{"compound": "MnFeCo2Ni4", "space_group": "Pmm2", "method": "PET-OMat-S (machine-learned potential)", "atomic volume [Å3/atom]": 11.1}
{"compound": "CoPt2", "space_group": "Immm", "system": "spins parallel", "method": "DFT-PBEsol", "atomic volume [Å3/atom]": 13.7}
{"compound": "CrMoCN", "space_group": "P3m1", "system": "-1% biaxial strain in the (0001) plane", "method": "DFT-PBEsol", "atomic volume [Å3/atom]": 8.9}
{"compound": "Cs2RbTl3I6", "space_group": "C2/m", "method": "PET-OMAD-S (machine-learned potential)", "atomic volume [Å3/atom]": 46.4}
{"compound": "WZn7", "space_group": "Fm-3m", "method": "AM05", "atomic volume [Å3/atom]": 13.8}
{"compound": "Gd2Cu2In", "space_group": "P4/mbm", "method": "MACE-MPA-0 (machine-learned potential)", "atomic volume [Å3/atom]": 22.1}
{"compound": "NiPdIn2", "space_group": "Pmm2", "method": "DFT-HSE06", "atomic volume [Å3/atom]": 16.4}
{"compound": "Cd3Pb5O8", "space_group": "Cm", "method": "DFT-PBEsol", "atomic volume [Å3/atom]": 17.2}
{"compound": "SnSc6Te10", "space_group": "R-3m", "system": "-1.5% biaxial strain in the (0001) plane", "method": "r2SCAN+D3(BJ)", "atomic volume [Å3/atom]": 29.6}
{"compound": "MnAu2Ga", "space_group": "Pmmm", "method": "MACE-MPA-0 (machine-learned potential)", "remark": "doubtful: it relaxed to a cell whose proportions differ from the given one's by over 8%", "atomic volume [Å3/atom]": 16.9}
{"compound": "Zr2TiS3Se3", "space_group": "R3", "method": "HSE06+D3", "atomic volume [Å3/atom]": 23.3}
{"compound": "ordered Hg0.5Cd0.5Se", "space_group": "P3m1", "method": "DFT-r2SCAN", "atomic volume [Å3/atom]": 29.3}
{"compound": "CaIrO3", "space_group": "P6322", "system": "at 6 GPa", "measured": "CaIrO3 (Cmcm) at ambient pressure: volume = 11.34 Å³/atom (diffraction)", "method": "DFT-HSE06", "atomic volume [Å3/atom]": 12.9}
{"compound": "Ga2AlB2As5", "space_group": "Cm", "system": "-1% biaxial strain in the (010) plane", "method": "DFT-r2SCAN", "atomic volume [Å3/atom]": 18.6}
{"compound": "Cu6Si", "space_group": "R-3m", "method": "r2SCAN+SOC", "atomic volume [Å3/atom]": 11.6}
{"compound": "SiGe", "space_group": "P-4m2", "system": "+1.5% biaxial strain in the (100) plane", "method": "DFT-PBEsol", "atomic volume [Å3/atom]": 21.9}
{"compound": "L12 YPt3", "space_group": "Pm-3m", "measured": "volume = 16.93 Å³/atom (diffraction)", "method": "DFT-PBEsol", "atomic volume [Å3/atom]": 16.7}
{"compound": "Co2S", "space_group": "Cmcm", "system": "at 6 GPa", "method": "rev-vdW-DF2", "atomic volume [Å3/atom]": 12.7}
{"compound": "chalcopyrite ZnGeP2", "space_group": "I-42d", "system": "-0.5% biaxial strain in the (110) plane", "measured": "unstrained ZnGeP2 (I-42d): volume = 20.05 Å³/atom (diffraction)", "method": "GAM", "atomic volume [Å3/atom]": 20.3}
{"compound": "La2In2SeS5", "space_group": "Cm", "method": "PET-OMat-S+D3(BJ) (machine-learned potential)", "atomic volume [Å3/atom]": 27.0}
{"compound": "GaAl2P3", "space_group": "P3m1", "method": "DFT-PBEsol", "atomic volume [Å3/atom]": 20.3}
{"compound": "Hf6NiGa2", "space_group": "P-62m", "method": "PET-OMat-S (machine-learned potential)", "atomic volume [Å3/atom]": 19.4}
{"compound": "orthorhombic Ti3Sn", "method": "DFT-PBEsol", "atomic volume [Å3/atom]": 17.3}
{"compound": "Cu2HgGeSe2Te2", "space_group": "Amm2", "system": "+1.2% uniaxial strain along [100]", "method": "DFT-r2SCAN", "atomic volume [Å3/atom]": 26.0}
{"compound": "Li3SbS4", "space_group": "I4/mmm", "system": "at 4.5 GPa", "method": "DFT-r2SCAN", "atomic volume [Å3/atom]": 16.3}
{"compound": "C17H22B10", "space_group": "P-1", "system": "at 6 GPa", "measured": "C17H22B10 (P-1) at ambient pressure: volume = 9.63 Å³/atom (293 K, diffraction)", "method": "r2SCAN+D4", "atomic volume [Å3/atom]": 7.3}
{"compound": "Nb2PtAl3", "space_group": "R-3m", "method": "PBEsol+SOC", "atomic volume [Å3/atom]": 15.4}
{"compound": "MnB2", "space_group": "P6/mmm", "measured": "volume = 7.92 Å³/atom (diffraction)", "method": "optB88-vdW", "atomic volume [Å3/atom]": 7.7}
{"compound": "NaLaTi2O6", "space_group": "P4/mmm", "system": "at 5 GPa", "method": "DFT-PBEsol", "atomic volume [Å3/atom]": 11.3}
{"compound": "SrAu2GeS2Se2", "space_group": "P2_12_12", "system": "P21212 order with 46% unlike pairs", "method": "DFT-PBEsol", "remark": "doubtful: it relaxed to a cell whose proportions differ from the given one's by over 8%", "atomic volume [Å3/atom]": 25.2}
{"compound": "MgCu2O3", "space_group": "Pmmn", "system": "+1% uniaxial strain along [100]", "measured": "unstrained MgCu2O3 (Pmmn): volume = 9.94 Å³/atom (diffraction)", "method": "DFT-PBEsol", "atomic volume [Å3/atom]": 10.0}
{"compound": "MgZnAg4Si2S8", "space_group": "Amm2", "method": "DFT-PBEsol", "atomic volume [Å3/atom]": 20.6}